Relaxed structures from a DFT study of interstitial Ru in Si2CN4 (Aea2)

They can include metastable forms and reference structures, such as a clean host or a free molecule. Learned potentials proposed many of the starting structures, and made any amorphous part.

A periodic cell (C12N48RuSi24, charge +2), relaxed in r2SCAN with forces of up to 0.22 eV/Å left:
85
Lattice="10.9346 0 0 5.4673 -6.963 -7.2743 5.4673 6.963 -7.2743" pbc="T T T"
C 10.872 0.031 -14.258
C 16.469 -0.05 -14.333
N 18.752 -1.336 -11.891
Ru 16.494 -1.143 -11.892
N 14.372 -1.045 -11.893
C 18.895 -0.103 -11.915
C 13.855 0.087 -11.896
N 18.904 1.095 -11.884
N 13.425 1.195 -11.843
Si 7.68 -4.208 -9.681
Si 13.13 -4.074 -9.739
Si 15.9 -2.855 -9.671
Si 10.364 -2.75 -9.717
N 16.416 -1.206 -9.743
Si 16.915 2.841 -9.685
Si 11.458 2.881 -9.724
Si 8.703 4.13 -9.706
Si 14.197 4.197 -9.715
C 16.434 0.013 -9.548
C 10.887 0.068 -9.489
N 11.062 1.26 -9.491
N 10.705 -1.125 -9.438
N 16.476 1.197 -9.377
N 11.615 -3.719 -8.991
N 8.863 -3.167 -8.97
N 14.365 -3.125 -8.971
N 7.513 3.12 -8.955
N 12.975 3.225 -8.974
N 15.713 3.832 -8.957
N 10.246 3.858 -8.963
N 17.087 -3.825 -8.944
Si 5.976 -4.141 -7.254
Si 11.466 -4.142 -7.338
Si 8.727 -2.817 -7.288
Si 14.174 -2.816 -7.276
Si 7.659 2.808 -7.266
Si 13.135 2.793 -7.318
Si 10.423 4.111 -7.282
Si 15.837 4.177 -7.27
N 11.101 -5.834 -7.209
C 13.631 -0.023 -7.074
N 13.556 1.179 -7.091
N 8.399 -1.187 -7
N 13.705 -1.225 -7.003
C 8.22 0.006 -6.999
N 5.24 5.8 -6.957
N 5.556 -5.736 -6.926
N 8.042 1.2 -6.935
N 10.933 5.706 -6.773
N 11.601 3.079 -6.552
N 8.881 3.832 -6.553
N 12.98 -3.858 -6.55
N 7.505 -3.78 -6.535
N 10.238 -3.25 -6.54
N 15.708 -3.113 -6.547
N 6.138 3.208 -6.548
N 14.317 3.781 -6.537
Si 13.135 -4.177 -4.863
Si 7.638 -4.082 -4.859
Si 10.412 -2.863 -4.872
Si 4.902 -2.739 -4.867
Si 11.477 2.697 -4.879
Si 5.966 2.896 -4.866
Si 14.115 4.09 -4.863
Si 8.74 4.207 -4.896
N 10.845 -1.242 -4.634
N 5.166 -1.091 -4.597
C 10.87 -0.042 -4.603
C 5.415 0.091 -4.585
N 10.884 1.17 -4.512
N 5.656 1.275 -4.51
N 10.332 3.868 -4.155
N 11.605 -3.873 -4.112
N 6.144 -3.686 -4.119
N 3.413 -3.226 -4.108
N 8.9 -3.19 -4.109
N 12.986 3.017 -4.11
N 7.486 3.353 -4.121
N 4.735 3.892 -4.134
C 8.207 0.065 -2.276
N 8.055 1.263 -2.278
N 2.767 -1.235 -2.193
N 8.357 -1.132 -2.224
C 2.685 -0.034 -2.147
N 2.598 1.164 -2.025

A periodic cell (C12N48RuSi24, charge +2, atomic moments summing to 1.8 μB), relaxed in r2SCAN with forces of up to 0.26 eV/Å left:
85
Lattice="10.9346 0 0 5.4673 -6.963 -7.2743 5.4673 6.963 -7.2743" pbc="T T T"
C 16.378 0.015 -14.339
C 10.949 0.006 -14.246
C 13.698 0.149 -11.888
N 18.877 1.098 -11.853
N 13.629 1.35 -11.868
N 19.281 -1.285 -11.774
N 13.766 -1.056 -11.844
C 19.081 -0.093 -11.845
N 15.699 -3.032 -11.368
Si 7.621 -4.22 -9.705
Si 13.144 -4.057 -9.696
Si 10.381 -2.886 -9.734
Si 15.872 -2.77 -9.667
Si 11.46 2.784 -9.712
Si 16.901 2.82 -9.689
Si 8.714 4.082 -9.707
Si 14.193 4.164 -9.661
N 10.783 -1.256 -9.572
C 10.95 -0.059 -9.573
N 11.117 1.137 -9.526
C 16.352 0.023 -9.394
N 16.451 1.223 -9.414
N 16.251 -1.175 -9.294
N 11.619 -3.834 -8.958
N 17.056 -3.808 -8.955
N 8.87 -3.246 -8.982
N 12.971 3.175 -8.955
N 10.228 3.734 -8.958
N 14.35 -3.156 -8.921
N 7.511 3.095 -8.945
N 15.721 3.844 -8.942
Si 11.438 -4.151 -7.267
Si 5.987 -4.134 -7.267
Si 8.736 -2.822 -7.332
N 8.412 -1.119 -7.267
Si 13.103 2.796 -7.274
Si 7.681 2.874 -7.261
Si 10.4 4.169 -7.306
Si 15.842 4.167 -7.253
Si 14.165 -2.822 -7.24
C 8.294 0.045 -7.051
N 10.848 5.776 -7.088
N 5.676 -5.766 -6.958
N 10.979 -5.745 -6.993
C 13.593 -0.026 -7
N 13.43 1.169 -6.978
N 13.742 -1.221 -6.945
N 5.287 5.777 -6.923
N 8.2 1.257 -6.757
N 12.967 -3.849 -6.528
N 7.49 -3.672 -6.528
N 15.695 -3.169 -6.523
N 10.243 -3.117 -6.537
N 6.136 3.153 -6.544
N 11.578 3.168 -6.53
N 14.324 3.76 -6.527
N 8.865 3.9 -6.536
Si 7.685 -4.02 -4.855
Si 4.897 -2.849 -4.852
Si 10.419 -2.788 -4.852
Si 6.017 2.815 -4.877
Si 11.351 2.865 -4.858
Si 8.731 4.317 -4.864
Si 13.111 -4.223 -4.849
Si 14.137 4.056 -4.846
C 10.7 0.06 -4.675
Ru 8.358 1.104 -4.671
N 10.508 1.297 -4.651
N 5.211 -1.143 -4.601
N 10.881 -1.125 -4.646
C 5.671 -0.048 -4.645
N 6.215 1.078 -4.643
N 11.606 -3.775 -4.096
N 6.165 -3.722 -4.095
N 3.405 -3.246 -4.107
N 8.877 -3.005 -4.094
N 12.904 3.046 -4.126
N 7.518 3.291 -4.113
N 4.717 3.598 -4.108
N 8.193 1.23 -2.577
C 8.264 0.021 -2.292
N 2.85 -1.265 -2.18
C 2.676 -0.073 -2.19
N 2.496 1.119 -2.147
N 8.349 -1.141 -2.023

A periodic cell (C12N48RuSi24, charge +4), relaxed in r2SCAN with forces of up to 0.12 eV/Å left:
85
Lattice="10.9346 0 0 5.4673 -6.963 -7.2743 5.4673 6.963 -7.2743" pbc="T T T"
C 11.147 -0.103 -14.37
C 16.149 0.082 -14.362
N 13.668 -1.184 -12.303
C 13.584 0.021 -11.954
C 19.162 0.061 -11.9
N 18.94 1.245 -11.908
N 19.393 -1.121 -11.846
N 13.483 1.181 -11.746
Si 7.634 -4.128 -9.76
Si 13.129 -4.125 -9.668
Si 10.371 -2.818 -9.709
Si 15.866 -2.816 -9.697
Si 11.471 2.808 -9.687
Si 16.895 2.775 -9.744
Si 8.687 4.056 -9.699
Si 14.209 4.192 -9.688
C 16.399 -0.029 -9.489
N 16.435 1.175 -9.51
N 10.652 -1.175 -9.429
N 16.359 -1.234 -9.43
C 10.885 0.008 -9.424
N 11.126 1.192 -9.369
N 17.055 -3.871 -8.969
N 11.605 -3.758 -8.954
N 8.87 -3.275 -8.953
N 14.338 -3.111 -8.964
N 7.494 3.055 -8.968
N 12.974 3.233 -8.957
N 10.228 3.808 -8.972
N 15.731 3.783 -8.956
Si 5.963 -4.158 -7.282
Si 11.467 -4.064 -7.286
Si 8.69 -2.886 -7.285
Si 14.193 -2.738 -7.284
Si 7.622 2.641 -7.305
Si 13.159 2.9 -7.281
Si 15.943 4.056 -7.284
Si 10.384 4.175 -7.322
N 5.618 -5.88 -7.059
N 5.927 5.619 -7.084
Ru 8.051 5.78 -7.065
N 10.135 5.908 -7.08
N 11.126 -5.787 -7.048
N 8.243 -1.275 -7.025
N 13.935 -1.093 -7
C 8.241 -0.074 -7.008
C 13.697 0.091 -7.002
N 8.244 1.141 -6.93
N 13.463 1.278 -6.94
N 8.772 3.849 -6.591
N 14.392 3.905 -6.554
N 7.496 -3.909 -6.524
N 12.959 -3.705 -6.541
N 10.201 -3.205 -6.524
N 15.687 -3.222 -6.524
N 6.13 2.994 -6.521
N 11.634 3.356 -6.535
Si 13.101 -4.096 -4.874
Si 10.382 -2.765 -4.864
Si 11.459 2.882 -4.883
Si 14.221 4.211 -4.861
Si 7.647 -4.087 -4.818
Si 4.914 -2.83 -4.85
Si 5.968 2.753 -4.816
Si 8.69 4.09 -4.82
N 10.755 -1.131 -4.663
C 10.905 0.065 -4.698
N 11.059 1.264 -4.677
N 5.305 -1.221 -4.573
C 5.483 -0.031 -4.531
N 5.654 1.156 -4.399
N 6.121 -3.818 -4.099
N 11.593 -3.748 -4.118
N 3.379 -3.127 -4.101
N 8.868 -3.133 -4.099
N 7.486 3.181 -4.081
N 12.967 3.246 -4.135
N 4.777 3.782 -4.113
N 10.218 3.844 -4.126
N 2.501 1.101 -2.391
C 2.634 -0.063 -2.215
N 8.477 -1.142 -2.08
C 8.251 0.043 -2.134
N 8.039 1.228 -2.098
N 2.739 -1.268 -1.856

A periodic cell (C12N48RuSi24), relaxed in r2SCAN with forces of up to 0.30 eV/Å left:
85
Lattice="10.9346 0 0 5.4673 -6.963 -7.2743 5.4673 6.963 -7.2743" pbc="T T T"
C 16.413 0.022 -14.356
C 10.946 0.005 -14.281
C 19.098 -0.064 -11.867
C 13.669 0.119 -11.883
N 18.872 1.124 -11.869
N 19.324 -1.253 -11.81
N 13.786 -1.081 -11.85
N 13.541 1.313 -11.846
N 15.725 -3.017 -11.386
Si 7.647 -4.177 -9.7
Si 13.168 -4.095 -9.714
Si 10.396 -2.883 -9.724
Si 15.879 -2.76 -9.689
Si 11.467 2.797 -9.722
Si 16.91 2.852 -9.711
Si 8.718 4.101 -9.711
Si 14.19 4.181 -9.693
N 10.834 -1.253 -9.582
C 10.973 -0.052 -9.572
N 11.131 1.145 -9.533
N 16.47 1.239 -9.463
C 16.366 0.04 -9.422
N 16.246 -1.156 -9.316
N 11.636 -3.846 -8.969
N 17.068 -3.785 -8.965
N 8.877 -3.187 -8.97
N 7.512 3.124 -8.952
N 12.975 3.181 -8.961
N 10.234 3.743 -8.965
N 15.714 3.84 -8.95
N 14.355 -3.142 -8.945
Si 5.999 -4.126 -7.281
Si 11.44 -4.13 -7.268
Si 14.18 -2.815 -7.263
Si 8.729 -2.728 -7.29
Si 7.72 2.823 -7.264
Si 13.113 2.818 -7.28
Si 10.41 4.172 -7.307
Si 15.868 4.155 -7.267
N 8.384 -1.104 -7.086
N 10.867 5.785 -7.125
N 5.633 -5.761 -7.004
N 11.028 -5.742 -6.985
N 13.774 -1.205 -6.976
C 13.614 -0.011 -7.022
N 13.461 1.185 -7.01
N 5.326 5.77 -6.942
N 8.317 1.292 -6.817
C 8.37 0.028 -6.569
N 6.158 3.146 -6.552
N 8.867 3.934 -6.56
N 12.98 -3.827 -6.54
N 7.506 -3.722 -6.547
N 15.704 -3.163 -6.533
N 10.254 -3.118 -6.548
N 11.599 3.19 -6.532
N 14.348 3.768 -6.531
Si 13.104 -4.182 -4.856
Si 7.686 -4.034 -4.869
Si 4.908 -2.826 -4.861
Si 10.416 -2.691 -4.868
Si 6.036 2.795 -4.885
Si 11.357 2.817 -4.858
Si 8.747 4.287 -4.877
Si 14.156 4.068 -4.85
N 10.86 -1.078 -4.667
C 5.674 -0.046 -4.655
C 10.306 0.055 -4.697
N 6.197 1.074 -4.652
Ru 8.473 1.09 -4.733
N 5.199 -1.143 -4.604
N 10.569 1.316 -4.646
N 6.163 -3.724 -4.107
N 11.609 -3.733 -4.11
N 3.414 -3.229 -4.112
N 8.883 -3.063 -4.105
N 12.922 3.08 -4.123
N 7.532 3.272 -4.123
N 4.737 3.608 -4.108
N 8.275 1.237 -2.529
C 8.304 0.004 -2.429
N 2.88 -1.232 -2.186
C 2.708 -0.039 -2.2
N 8.338 -1.152 -2.055
N 2.549 1.157 -2.147

A periodic cell (C12N48RuSi24, charge -4), relaxed in r2SCAN with forces of up to 0.38 eV/Å left:
85
Lattice="10.9346 0 0 5.4673 -6.963 -7.2743 5.4673 6.963 -7.2743" pbc="T T T"
C 11.711 0.036 -14.372
C 15.631 0.078 -14.335
C 13.635 0.034 -12.462
N 13.762 -1.196 -11.968
N 19.429 -1.127 -11.811
C 19.16 0.047 -11.848
N 18.894 1.22 -11.784
N 13.514 1.121 -11.744
Si 7.668 -4.211 -9.704
Si 13.133 -4.134 -9.686
Si 10.405 -2.859 -9.677
Si 15.865 -2.808 -9.689
Si 11.465 2.805 -9.672
Si 16.924 2.862 -9.692
Si 14.203 4.143 -9.692
Si 8.71 4.238 -9.665
C 16.345 0.036 -9.495
N 16.481 1.233 -9.502
N 10.809 -1.224 -9.44
N 16.221 -1.163 -9.417
C 10.97 -0.028 -9.434
N 11.113 1.167 -9.344
N 11.618 -3.82 -8.931
N 17.088 -3.756 -8.946
N 8.886 -3.191 -8.939
N 14.34 -3.152 -8.933
N 7.512 3.155 -8.95
N 12.991 3.181 -8.931
N 10.234 3.757 -8.949
N 15.719 3.827 -8.937
Si 11.393 -4.294 -7.258
Si 5.978 -4.243 -7.275
Si 8.725 -2.886 -7.255
Si 7.638 2.752 -7.278
Si 10.356 4.167 -7.265
Si 15.996 4.299 -7.265
Si 14.172 -2.839 -7.25
N 7.772 1.062 -7.166
Si 13.186 2.891 -7.248
N 10.96 -5.858 -7.079
N 5.526 -5.833 -7.058
C 8.122 -0.085 -7.089
N 5.793 5.753 -7.084
Ru 8.205 6.452 -7.113
N 8.454 -1.235 -6.965
N 13.806 -1.176 -6.986
C 13.695 0.031 -7.013
N 13.585 1.237 -6.986
N 10.553 5.776 -6.968
N 7.486 -3.789 -6.508
N 12.943 -3.816 -6.517
N 10.253 -3.182 -6.519
N 15.694 -3.199 -6.519
N 6.126 3.11 -6.518
N 11.662 3.235 -6.526
N 8.943 3.491 -6.468
N 14.41 3.894 -6.528
Si 10.368 -2.8 -4.857
Si 11.468 2.881 -4.856
Si 8.699 4.183 -4.875
Si 7.686 -4.268 -4.842
Si 13.117 -4.107 -4.832
Si 4.947 -2.865 -4.84
Si 6.002 2.798 -4.841
Si 14.223 4.189 -4.842
N 11.103 1.225 -4.676
N 5.369 -1.23 -4.627
N 10.699 -1.153 -4.591
C 5.49 -0.03 -4.598
C 10.913 0.036 -4.647
N 5.643 1.164 -4.532
N 6.155 -3.829 -4.077
N 11.61 -3.718 -4.087
N 3.419 -3.16 -4.093
N 8.871 -3.181 -4.091
N 7.504 3.162 -4.083
N 12.965 3.276 -4.1
N 4.782 3.759 -4.084
N 10.226 3.79 -4.083
N 2.545 1.144 -2.455
N 8.336 -1.191 -2.163
C 8.218 0.009 -2.185
N 8.101 1.208 -2.18
N 2.871 -1.156 -2.134
C 2.708 0.091 -1.721

A periodic cell (C12N48RuSi24, charge -3, atomic moments summing to 0.8 μB), relaxed in r2SCAN with forces of up to 0.38 eV/Å left:
85
Lattice="10.9346 0 0 5.4673 -6.963 -7.2743 5.4673 6.963 -7.2743" pbc="T T T"
C 11.666 0.002 -14.363
C 15.702 0.089 -14.331
C 13.639 0.032 -12.396
N 13.754 -1.199 -11.967
C 19.159 0.046 -11.855
N 19.417 -1.13 -11.818
N 18.903 1.222 -11.798
N 13.525 1.139 -11.733
Si 7.665 -4.208 -9.711
Si 13.137 -4.135 -9.689
Si 10.403 -2.855 -9.68
Si 15.866 -2.812 -9.692
Si 11.466 2.803 -9.678
Si 16.917 2.852 -9.701
Si 14.204 4.148 -9.694
Si 8.709 4.207 -9.671
C 16.357 0.026 -9.495
N 16.485 1.224 -9.499
N 10.789 -1.219 -9.436
N 16.238 -1.173 -9.421
C 10.957 -0.024 -9.433
N 11.109 1.171 -9.351
N 17.084 -3.775 -8.953
N 7.506 3.147 -8.955
N 10.236 3.764 -8.953
N 11.621 -3.815 -8.936
N 8.886 -3.207 -8.944
N 14.34 -3.149 -8.937
N 12.988 3.185 -8.939
N 15.72 3.823 -8.939
Si 11.407 -4.258 -7.261
Si 5.978 -4.242 -7.279
Si 8.721 -2.89 -7.262
Si 14.18 -2.828 -7.254
Si 7.635 2.746 -7.283
Si 13.182 2.887 -7.258
Si 10.36 4.161 -7.273
Si 15.982 4.266 -7.264
N 5.539 -5.841 -7.061
N 10.992 -5.841 -7.073
C 8.136 -0.088 -7.079
N 7.837 1.073 -7.146
N 5.788 5.729 -7.072
Ru 8.218 6.549 -7.081
N 8.419 -1.252 -6.962
N 13.816 -1.171 -6.989
C 13.692 0.034 -7.013
N 13.567 1.238 -6.982
N 10.517 5.783 -6.971
N 7.495 -3.818 -6.515
N 12.948 -3.803 -6.523
N 10.247 -3.183 -6.52
N 15.699 -3.207 -6.521
N 6.122 3.091 -6.524
N 11.659 3.247 -6.529
N 8.914 3.561 -6.495
N 14.401 3.892 -6.531
Si 10.37 -2.794 -4.857
Si 11.465 2.881 -4.86
Si 8.695 4.173 -4.872
Si 7.684 -4.248 -4.838
Si 13.116 -4.108 -4.839
Si 4.945 -2.861 -4.843
Si 5.998 2.791 -4.843
Si 14.224 4.188 -4.844
C 10.914 0.039 -4.653
N 11.1 1.229 -4.679
N 5.364 -1.23 -4.62
N 10.707 -1.15 -4.596
C 5.489 -0.031 -4.592
N 5.639 1.163 -4.52
N 6.151 -3.829 -4.083
N 11.608 -3.723 -4.094
N 3.413 -3.153 -4.095
N 8.868 -3.172 -4.095
N 7.503 3.159 -4.089
N 12.967 3.266 -4.105
N 4.783 3.761 -4.087
N 10.224 3.797 -4.091
N 2.547 1.136 -2.439
N 8.339 -1.188 -2.154
C 8.221 0.012 -2.179
N 8.102 1.21 -2.169
N 2.86 -1.187 -2.067
C 2.705 0.065 -1.755

A periodic cell (C12N48RuSi24, charge -1, atomic moments summing to 0.8 μB), relaxed in r2SCAN with forces of up to 0.17 eV/Å left:
85
Lattice="10.9346 0 0 5.4673 -6.963 -7.2743 5.4673 6.963 -7.2743" pbc="T T T"
C 11.482 0.04 -14.354
C 16.205 0.06 -14.323
C 13.516 -0.03 -12.411
N 13.597 -1.267 -12.006
C 19.163 0.057 -11.877
N 18.982 1.248 -11.876
N 19.325 -1.139 -11.813
N 13.519 1.091 -11.802
Si 7.664 -4.249 -9.704
Si 13.16 -4.142 -9.684
Si 10.402 -2.828 -9.684
Si 15.888 -2.807 -9.699
Si 11.48 2.814 -9.683
Si 16.938 2.825 -9.715
Si 14.23 4.146 -9.714
Si 8.703 4.179 -9.669
C 16.373 0.015 -9.503
N 16.47 1.216 -9.515
N 10.748 -1.191 -9.399
N 16.28 -1.184 -9.427
C 10.924 0.004 -9.403
N 11.078 1.201 -9.327
N 17.087 -3.794 -8.964
N 8.897 -3.258 -8.959
N 7.544 3.064 -8.969
N 10.266 3.832 -8.963
N 11.637 -3.788 -8.942
N 14.36 -3.136 -8.946
N 13 3.21 -8.945
N 15.749 3.817 -8.948
Si 5.971 -4.223 -7.289
Si 11.511 -4.135 -7.268
Si 8.71 -2.919 -7.285
Si 14.24 -2.745 -7.269
Si 7.654 2.714 -7.285
Si 13.184 2.934 -7.262
Si 10.355 4.185 -7.292
Si 15.974 4.215 -7.272
N 5.422 -5.809 -7.088
Ru 7.864 6.082 -7.054
N 11.248 -5.818 -7.011
N 8.345 -1.289 -7.016
N 13.905 -1.09 -7.025
C 8.163 -0.102 -7.034
C 13.707 0.102 -7.011
N 7.973 1.087 -6.988
N 5.791 5.73 -7.027
N 10.192 5.915 -7.036
N 13.507 1.295 -6.939
N 7.504 -3.877 -6.536
N 12.999 -3.697 -6.518
N 10.236 -3.253 -6.528
N 15.741 -3.16 -6.524
N 6.146 3.098 -6.525
N 11.673 3.387 -6.521
N 8.906 3.641 -6.52
N 14.411 3.93 -6.533
Si 7.686 -4.271 -4.855
Si 10.384 -2.806 -4.866
Si 11.481 2.888 -4.868
Si 13.163 -4.077 -4.844
Si 4.979 -2.833 -4.84
N 11.068 1.243 -4.764
Si 5.996 2.789 -4.834
Si 8.693 4.132 -4.849
Si 14.223 4.196 -4.831
N 10.716 -1.148 -4.69
C 10.903 0.046 -4.737
N 5.411 -1.216 -4.575
C 5.481 -0.013 -4.57
N 5.561 1.189 -4.505
N 6.166 -3.84 -4.093
N 11.642 -3.717 -4.104
N 8.886 -3.213 -4.111
N 3.445 -3.124 -4.086
N 7.527 3.103 -4.093
N 12.993 3.211 -4.104
N 4.806 3.809 -4.096
N 10.238 3.818 -4.106
N 2.511 1.087 -2.279
N 8.397 -1.182 -2.174
C 8.247 0.015 -2.163
N 8.083 1.207 -2.095
N 2.674 -1.272 -1.976
C 2.548 -0.015 -1.662

A periodic cell (C12N48RuSi24, charge +1, atomic moments summing to 0.9 μB), relaxed in r2SCAN with forces of up to 0.19 eV/Å left:
85
Lattice="10.9346 0 0 5.4673 -6.963 -7.2743 5.4673 6.963 -7.2743" pbc="T T T"
C 10.951 0.01 -14.263
C 16.41 0.015 -14.349
C 19.097 -0.076 -11.851
C 13.694 0.143 -11.885
N 18.877 1.113 -11.852
N 13.585 1.339 -11.855
N 19.317 -1.266 -11.793
N 13.8 -1.058 -11.846
N 15.72 -3.027 -11.379
Si 7.642 -4.189 -9.697
Si 13.156 -4.089 -9.719
Si 10.398 -2.891 -9.728
Si 15.877 -2.767 -9.678
Si 11.469 2.787 -9.727
Si 16.9 2.838 -9.706
Si 8.723 4.103 -9.715
Si 14.191 4.173 -9.679
N 10.838 -1.263 -9.586
C 10.975 -0.062 -9.582
N 11.128 1.137 -9.542
C 16.355 0.032 -9.408
N 16.459 1.231 -9.44
N 16.237 -1.165 -9.306
N 11.631 -3.86 -8.964
N 17.067 -3.791 -8.959
N 8.882 -3.21 -8.968
N 7.507 3.129 -8.958
N 12.974 3.18 -8.957
N 10.234 3.727 -8.968
N 14.358 -3.173 -8.934
N 15.714 3.846 -8.946
Si 6.002 -4.125 -7.273
Si 11.441 -4.144 -7.264
Si 14.172 -2.825 -7.255
Si 8.739 -2.746 -7.304
Si 13.107 2.8 -7.277
Si 7.699 2.881 -7.274
Si 10.407 4.175 -7.318
Si 15.856 4.166 -7.26
N 8.41 -1.085 -7.168
N 10.89 5.776 -7.124
N 5.662 -5.76 -6.984
N 11.007 -5.748 -6.977
N 13.761 -1.217 -6.975
C 13.606 -0.023 -7.018
N 13.451 1.173 -6.999
N 5.306 5.778 -6.931
N 8.273 1.313 -6.765
C 8.373 0.038 -6.681
N 8.868 3.937 -6.554
N 12.977 -3.843 -6.532
N 7.503 -3.679 -6.536
N 15.701 -3.169 -6.53
N 10.25 -3.123 -6.541
N 6.152 3.159 -6.548
N 11.585 3.181 -6.535
N 14.336 3.763 -6.534
Si 7.687 -4.016 -4.862
Si 4.896 -2.824 -4.858
Si 10.418 -2.706 -4.862
Si 6.041 2.802 -4.88
Si 11.371 2.852 -4.86
Si 8.746 4.311 -4.872
Si 13.096 -4.202 -4.849
Ru 8.529 1.115 -4.773
Si 14.159 4.064 -4.849
N 10.887 -1.076 -4.686
C 5.699 -0.044 -4.673
C 10.348 0.047 -4.727
N 6.251 1.071 -4.68
N 10.522 1.33 -4.676
N 5.213 -1.132 -4.618
N 6.162 -3.709 -4.108
N 11.596 -3.744 -4.105
N 3.404 -3.237 -4.113
N 8.875 -3.018 -4.101
N 12.924 3.073 -4.121
N 7.527 3.304 -4.12
N 4.731 3.586 -4.107
N 8.249 1.218 -2.627
C 8.29 0.015 -2.33
N 2.881 -1.236 -2.18
C 2.705 -0.044 -2.192
N 2.538 1.151 -2.142
N 8.347 -1.142 -2.022

A periodic cell (C12N48RuSi24, charge +3, atomic moments summing to 0.9 μB), relaxed in r2SCAN:
85
Lattice="10.9346 0 0 5.4673 -6.963 -7.2743 5.4673 6.963 -7.2743" pbc="T T T"
C 11.156 -0.095 -14.348
C 16.167 0.086 -14.333
N 13.651 -1.199 -12.254
C 13.598 0.015 -11.952
C 19.171 0.069 -11.896
N 19.007 1.263 -11.9
N 19.341 -1.124 -11.847
N 13.528 1.185 -11.774
Si 7.651 -4.125 -9.75
Si 13.144 -4.144 -9.663
Si 10.395 -2.814 -9.703
Si 15.875 -2.815 -9.691
Si 11.47 2.8 -9.681
Si 16.911 2.784 -9.734
Si 8.702 4.084 -9.696
Si 14.211 4.178 -9.681
C 16.421 -0.026 -9.48
N 16.487 1.177 -9.485
N 10.72 -1.187 -9.406
N 16.35 -1.229 -9.423
C 10.896 0.006 -9.408
N 11.074 1.2 -9.352
N 17.069 -3.86 -8.965
N 11.615 -3.781 -8.951
N 8.885 -3.254 -8.952
N 14.344 -3.112 -8.961
N 7.513 3.072 -8.963
N 12.986 3.2 -8.954
N 10.245 3.826 -8.968
N 15.737 3.785 -8.954
Si 5.98 -4.156 -7.277
Si 11.48 -4.068 -7.278
Si 8.708 -2.873 -7.284
Si 14.206 -2.741 -7.281
Si 7.632 2.662 -7.3
Si 13.167 2.892 -7.275
Si 15.948 4.07 -7.282
Si 10.394 4.183 -7.315
N 5.899 5.628 -7.059
N 10.158 5.913 -7.054
N 5.658 -5.868 -7.035
N 11.141 -5.781 -7.014
N 8.272 -1.258 -7.026
N 13.931 -1.099 -7
C 8.255 -0.058 -7.005
C 13.703 0.086 -6.991
Ru 8.067 5.793 -7.05
N 8.245 1.156 -6.923
N 13.479 1.274 -6.919
N 8.785 3.856 -6.58
N 7.509 -3.884 -6.52
N 12.973 -3.705 -6.534
N 10.217 -3.197 -6.519
N 15.7 -3.221 -6.52
N 6.138 3.007 -6.52
N 11.642 3.354 -6.528
N 14.397 3.904 -6.549
Si 13.128 -4.087 -4.863
Si 10.397 -2.77 -4.853
Si 11.466 2.88 -4.873
Si 14.224 4.219 -4.856
Si 7.661 -4.096 -4.816
Si 4.941 -2.824 -4.844
Si 5.969 2.756 -4.814
Si 8.693 4.088 -4.807
C 10.914 0.062 -4.692
N 11.063 1.261 -4.683
N 5.398 -1.227 -4.601
N 10.764 -1.135 -4.647
C 5.497 -0.029 -4.551
N 5.598 1.167 -4.421
N 6.131 -3.836 -4.094
N 11.612 -3.75 -4.112
N 3.397 -3.094 -4.1
N 8.88 -3.138 -4.093
N 7.498 3.152 -4.078
N 12.98 3.237 -4.129
N 4.791 3.806 -4.113
N 10.226 3.841 -4.118
N 2.532 1.12 -2.365
C 2.644 -0.05 -2.203
N 8.42 -1.165 -2.079
C 8.251 0.028 -2.125
N 8.095 1.223 -2.083
N 2.733 -1.259 -1.871

A periodic cell (C12N48RuSi24, charge +1, atomic moments summing to 0.9 μB), relaxed in r2SCAN with forces of up to 0.20 eV/Å left:
85
Lattice="10.9346 0 0 5.4673 -6.963 -7.2743 5.4673 6.963 -7.2743" pbc="T T T"
C 10.962 -0.005 -14.262
C 16.368 0.03 -14.349
C 19.078 -0.074 -11.856
C 13.65 0.113 -11.894
N 18.823 1.108 -11.861
N 13.604 1.314 -11.884
N 19.329 -1.257 -11.792
N 13.686 -1.095 -11.841
N 15.715 -2.984 -11.377
Si 7.621 -4.21 -9.713
Si 13.163 -4.087 -9.687
Si 10.392 -2.899 -9.736
Si 15.873 -2.745 -9.672
Si 11.467 2.777 -9.715
Si 16.893 2.85 -9.71
Si 8.716 4.082 -9.709
Si 14.178 4.172 -9.674
N 10.782 -1.263 -9.566
C 10.949 -0.066 -9.564
N 11.119 1.13 -9.52
N 16.442 1.239 -9.482
C 16.353 0.042 -9.411
N 16.259 -1.155 -9.268
N 11.627 -3.841 -8.96
N 17.058 -3.787 -8.959
N 8.88 -3.255 -8.984
N 7.501 3.107 -8.951
N 10.23 3.723 -8.962
N 14.348 -3.125 -8.932
N 12.972 3.163 -8.95
N 15.708 3.845 -8.942
Si 5.99 -4.136 -7.275
Si 11.429 -4.134 -7.264
Si 8.73 -2.805 -7.334
N 8.363 -1.125 -7.269
Si 7.696 2.845 -7.268
Si 13.101 2.807 -7.265
Si 10.394 4.173 -7.31
Si 15.863 4.152 -7.255
Si 14.168 -2.813 -7.246
N 10.825 5.792 -7.121
N 5.673 -5.774 -6.987
N 10.975 -5.732 -6.978
C 8.303 0.048 -7.041
C 13.603 -0.016 -6.986
N 13.437 1.178 -6.978
N 13.769 -1.209 -6.927
N 5.323 5.763 -6.924
N 8.257 1.261 -6.784
N 12.962 -3.832 -6.533
N 7.494 -3.69 -6.532
N 15.694 -3.182 -6.524
N 10.237 -3.098 -6.543
N 6.15 3.124 -6.542
N 11.582 3.199 -6.528
N 14.34 3.764 -6.532
N 8.862 3.897 -6.537
Si 13.082 -4.199 -4.852
Si 7.686 -4.041 -4.858
Si 4.893 -2.856 -4.85
Si 10.4 -2.688 -4.858
Si 6.034 2.771 -4.873
Si 11.359 2.871 -4.851
Si 14.161 4.07 -4.851
Si 8.726 4.295 -4.861
N 10.798 -1.047 -4.671
C 10.37 0.123 -4.656
N 5.196 -1.17 -4.578
C 5.657 -0.07 -4.62
N 6.198 1.047 -4.611
Ru 8.418 1.062 -4.618
N 10.546 1.375 -4.581
N 6.159 -3.745 -4.104
N 11.593 -3.711 -4.105
N 3.403 -3.265 -4.105
N 8.867 -3.034 -4.099
N 12.921 3.088 -4.124
N 7.546 3.233 -4.113
N 4.739 3.593 -4.114
N 8.256 1.238 -2.45
C 8.281 0.011 -2.313
N 2.867 -1.257 -2.188
C 2.675 -0.068 -2.206
N 2.487 1.123 -2.164
N 8.313 -1.162 -2.026
